Calculated properties

Calculations on an ultrathin sheet of GeSc₂SeTe₃ with rev-vdW-DF2 (remark: doubtful: the gap is so narrow that the bands may be crossed or inverted) yield a theoretical E_g^dir of 0.553 eV.

Calculations on Y2GeSiO7 (Pm) with PBE yield a theoretical E_g^dir of 4.214 eV.

With HSE06, we obtain for trigonal ordered Zr₀.₅Ti₀.₅SSe (P3m1) ((0001) in-plane biaxial strain of -1.5%) (remark: doubtful: the step to a band edge, which was taken from another method's bands, may not hold here) a theoretical E_g^dir of 0.731 eV.

With PBEsol, we obtain for Mg2HgSeTe2 (I-4m2) (on the lattice of Cd2HgSeTe2) a theoretical E_g^dir of 0.655 eV.

With HSE06@PBE, we obtain for rhombohedral indium(II) telluride (InTe) (R3m) a theoretical E_g^dir of 0.673 eV. In experiments on InTe (I4/mcm), the band gap is 0.22 eV (polycrystal, optical absorption).

With HSE06@PBE, we obtain for 4H-carborundum ((0001) in-plane biaxial strain of +2%) a theoretical E_g^dir of 4.341 eV. When unstrained SiC (cubic, F-43m) is measured, the smallest direct gap is 6.0 eV (300 K).

With HSEsol, we obtain for an ultrathin sheet of TiSnS₄ (in-plane strain: +1.2%, biaxial) a theoretical E_g^dir of 1.504 eV.

Calculations on trigonal AlBN₂ (P3m1) with GW (G0W0@LDA) yield a theoretical E_g^dir of 6.724 eV.

Calculations on Pb2SeSO6 (Pm) with PBE yield a theoretical E_g^dir of 2.952 eV.

Calculations on an ultrathin sheet of GeSSe with PBEsol (remark: doubtful: the gap is so narrow that the bands may be crossed or inverted) yield a theoretical E_g^dir of 0.686 eV.

Calculations on γ-trigermanium tetranitride with optB88-vdW yield a theoretical E_g^dir of 2.179 eV.

Calculations on tetragonal MgSnO₂ (P4mm) with GW (G0W0@PBE) yield a theoretical E_g^dir of 2.834 eV.

Calculations on rhombohedral ordered Ge₂.₅Si₀.₅N₄ (R3̄m) (under biaxial strain of +2% in the (101̄0) plane, other dimensions fixed) with HSE06@PBE yield a theoretical E_g^dir of 3.037 eV.

Calculations on tetragonal Ba₂TiSnO₆ (P4/mmm) (ε_[001] = +1%, uniaxial) with HSE06 yield a theoretical E_g^dir of 4.323 eV.

With RPBE, we obtain for β-Si3N4 (P63/m) (-0.8% biaxial strain in the (10-10) plane) a theoretical E_g^dir of 4.451 eV. Measurements on unstrained Si3N4 (Fd-3m) find a band gap of 5.05 eV.

Calculations on monoclinic ordered Ca₀.₅Ba₀.₅Hf₀.₅Zr₀.₅O₃ (Pm) ([100] axis strained by +3%, remaining dimensions unchanged) with PBE yield a theoretical E_g^dir of 3.776 eV.

Calculations on tetragonal BaPbSr₂Hf₄O₁₂ (I4/mmm) ((001) in-plane biaxial strain of +0.5%) with r2SCAN yield a theoretical E_g^dir of 4.296 eV.

Calculations on tetragonal BaTiO3 (P4mm) (+1% uniaxial strain along [001], other dimensions held) with HSE06 yield a theoretical E_g^dir of 3.844 eV. When unstrained BaTiO3 (tetragonal, P4mm) is measured, the smallest direct gap is 3.05 eV (single crystal, 298 K, from k^2 extrapolation, optical absorption edge).

Calculations on GeSi3 (P-6m2) (+1.5% biaxial strain in the (11-20) plane, other dimensions held) with PBEsol yield a theoretical E_g^dir of 0.559 eV.

With GW (G0W0@PBE), we obtain for orthorhombic strontium titanium trioxide (SrTiO₃) (Amm2) (ε_[100] = +1.6%, uniaxial) (remark: doubtful: the cell may not be fully relaxed) a theoretical E_g^dir of 3.704 eV. Experimentally, unstrained SrTiO3 (Pm-3m) has a smallest direct gap of 3.74 eV (photoelectrolysis quantum efficiency).

With PBEsol, we obtain for rhombohedral LaAgO₂ (R3̄m) a theoretical E_g^dir of 2.971 eV.

Calculations on wurtzite aluminium nitride ([0001] axis strained by +1%, remaining dimensions unchanged) with GW (G0W0@LDA) yield a theoretical E_g^dir of 5.799 eV. Measurements on unstrained AlN (wurtzite, P63mc) find a band gap of 5.9 eV (300 K).

With GW (G0W0@PBE), we obtain for zinc-blende ZnSe (F4̄3m) (ε_[111] = +2%, uniaxial) a theoretical E_g^dir of 2.248 eV. As measured, unstrained ZnSe (F-43m) has a band gap of 2.82 eV.

With PBE, we obtain for a sheet of W2Se3Te (+0.8% biaxial strain in its plane) a theoretical E_g^dir of 1.333 eV.